First-principles data

With DFT-PBEsol, we obtain for TiNbCu₄Al₂ [P4/mmm, tetragonal] (2 + 2 superlattice) an E_f of -0.16 eV per atom.

With SOGGA, we obtain for TaIr [P4/mmm, tetragonal] a V/N of 15.5 Å^3/atom. In experiments on TaIr (Pmma), the volume is 15.47 Å³/atom (diffraction).

With DFT (r2SCAN), we obtain for CaLaCuSe₃ [P2₁/m, monoclinic] an E_f of -1.75 eV per atom.

Calculations on Ru₃P₂ [P3̄m1, trigonal] with rev-vdW-DF2 yield a near-Fermi-level density of states (DOS, window half-width ≈ 0.4 eV) of 0.587 states/eV per atom.

With MS2, we obtain for Y₃ZrIr₄ [P4/mmm, tetragonal] a computed VBM–CBM gap of 0.00 eV.

Calculations on TiIr [P4/mmm] with optB88-vdW yield a V/N of 15.0 Å^3/atom. In the lab, it shows a volume of 15.21 Å³/atom (diffraction).

With rVV10, we obtain for ordered Hf₀.₅Ti₀.₅S₂ [P3̄m1, trigonal] (2 + 2 superlattice) (remark: doubtful: the gap is so narrow that the bands may be inverted) an effective mass of electrons of 0.95 mₑ.

Calculations on Hg₃ZnSeSTe₂ [P3m1, trigonal] (1 + 1 superlattice) with MACE-MPA-0+D3(BJ) (machine-learned potential) yield a compression modulus of 46 GPa.

With hybrid DFT (HSE06), we obtain for HfZrNi₂Ge₄ [P4mm, tetragonal] an E_f of -0.58 eV per atom.

With hybrid DFT (HSE06), we obtain for ZrTiGaC [Pm, monoclinic] (2 + 2 superlattice) a computed VBM–CBM gap of 0.00 eV.

With MACE-MPA-0 (machine-learned potential), we obtain for Pt₂AgGa [P4/mmm, tetragonal] an E_f of -0.39 eV per atom.

Calculations on Ag₃Au₃Sn₂ [Pmm2, orthorhombic] (1 + 1 superlattice) with WC yield an E_f of -0.04 eV per atom.

Calculations on ScSbIn₂O₆ [R3, rhombohedral] (2 + 2 superlattice) with vdW-DF-cx yield a V/N of 13.3 Å^3/atom.

Calculations on stannous tungstate [I4₁md, tetragonal] with DFT (r2SCAN) (remark: doubtful: the cells may be in different spin or electronic states, so their differences needn't come from the stated change) yield a real part of the complex refractive index at 589 nm of 0.865.

Calculations on tantalum diselenide [R3̄m, rhombohedral] with r2SCAN+D3(BJ) yield a near-Fermi-level density of states (DOS, window half-width ≈ 0.4 eV) of 0.471 states/eV per atom.

With DFT (r2SCAN), we obtain for InGaSe₃ [R3m, rhombohedral] an effective mass of electrons of 0.13 mₑ.

Calculations on Mo2Fe3Co2Ni3 [Pc] (2 + 2 superlattice) with DFT-PBEsol yield a magnetization M of 0.75 μB per atom.

Calculations on LaCo [P6₃/mmc, hexagonal] with PBEsol+DMFT yield a largest screened d-shell local moment in the paramagnetic phase of 0.435 Bohr magnetons, a maximum instantaneous local moment of a d shell of 1.472 Bohr magnetons and a quasiparticle mass enhancement of 1.770.

With OFR2, we obtain for LaNb₂Si₂C [P4/mmm, tetragonal] a near-Fermi-level density of states (DOS, window half-width ≈ 0.4 eV) of 0.562 states/eV per atom.

With hybrid DFT (HSE06), we obtain for WAs [Pnma, orthorhombic] an E_f of -0.01 eV per atom.

With DFT-PBEsol, we obtain for CsRbAgCuTe₂ [P3m1, trigonal] (1 + 1 superlattice) an E_f of -0.55 eV per atom.

Calculations on B2 VRu [Pm3̄m, cubic] with TM yield a near-Fermi-level density of states (DOS, window half-width ≈ 0.4 eV) of 1.578 states/eV per atom.

With hybrid DFT (HSE06), we obtain for perovskite-type rubidium niobate [Amm2, orthorhombic] an effective mass of electrons of 0.65 mₑ.

With DFT (r2SCAN), we obtain for VIr2 [C2/m] an E_f of -0.45 eV per atom.

With MACE-MPA-0 (machine-learned potential), we obtain for SnGeSeTe [R3m, rhombohedral] a compression modulus of 28 GPa.

Calculations on ZnInAsS [R3m, rhombohedral] with hybrid DFT (HSE06) yield a computed VBM–CBM gap of 0.92 eV.

With DFT (r2SCAN), we obtain for PdPt₂NiSiGe [P3m1, trigonal] (1 + 1 superlattice) a D_calc of 12.43 g/cm3, a mean nearest-neighbour distance of 2.410 Å, an a-axis length of 3.960 Å, a c-axis lattice parameter of 6.453 Å, an average bond length from Ge to its 7 closest atoms of 2.456 Å and an average bond length from Si to its 7 closest atoms of 2.434 Å.

Calculations on MgNbFeCo [P4/mmm] (2 + 2 superlattice) with HSE03 yield a computed VBM–CBM gap of 0.00 eV.

Calculations on IrSnS [P2₁/c, monoclinic] with PET-OMat-S (machine-learned potential) yield a Debye temperature derived from elastic moduli of 350.7 K.

Calculations on V₂CoNiSi₂ [P6̄m2, hexagonal] (1 + 1 superlattice) with DFT (LDA) (remark: doubtful: it includes the strain energy of another functional's geometry) yield an E_f of -0.57 eV per atom.

Calculations on V6GaIr [Pm-3] (1 + 1 superlattice) with MACE-MPA-0 (machine-learned potential) yield a compression modulus of 175 GPa.

Calculations on AgAlO2 [P63/mmc] with OFR2 yield a V/N of 11.0 Å^3/atom. In experiments on it, the volume is 11.09 Å³/atom (diffraction).